First-principles data

With r²SCAN+U, we obtain for monoclinic CuNbO₃ (C2/m, No. 12) a V/N of 13.8 Å^3/atom. In the lab, it shows a volume of 13.54 Å³/atom (diffraction). Calculations on RbPrZnS3 (Cmcm) with r²SCAN+rVV10 yield a V/N of 27.1 Å^3/atom. With r²SCAN+U, we obtain for orthorhombic CuPd₃O₄ (Pmna, No. 53) a V/N of 12.0 Å^3/atom. Calculations on Sc3SiSe2 (C2/c) with DFT-r2SCAN yield a V/N of 20.5 Å^3/atom. With DFT-r2SCAN, we obtain for cubic Nb₁₂CdSb₃ (Fm3̄, No. 202) a V/N of 18.5 Å^3/atom. Calculations on rhombohedral KBa₂CrO₄(PO₄) (R3m, No. 160) with DFT-HSE06 yield a V/N of 15.2 Å^3/atom. With DFT-r2SCAN, we obtain for tetragonal Y₅Pd₂Bi (I4/mcm, No. 140) a V/N of 26.3 Å^3/atom. With DFT-r2SCAN, we obtain for tetragonal Hf₃N₄H (P4mm, No. 99) a V/N of 11.1 Å^3/atom. Calculations on orthorhombic LiBe₂AlS₄ (Pmn2₁, No. 31) with DFT-r2SCAN yield a V/N of 16.9 Å^3/atom. Calculations on hexagonal ScTi₂B₆ (P6/mmm, No. 191) with DFT-r2SCAN yield a V/N of 9.0 Å^3/atom. Calculations on antifluorite Mg2Sn (Fm-3m) with r²SCANh yield a V/N of 25.6 Å^3/atom. Measurements on it find a volume of 25.80 Å³/atom (diffraction). Calculations on cubic CsAuGe₂Cl₆ (Pa3̄, No. 205) with DFT-r2SCAN yield a V/N of 30.9 Å^3/atom.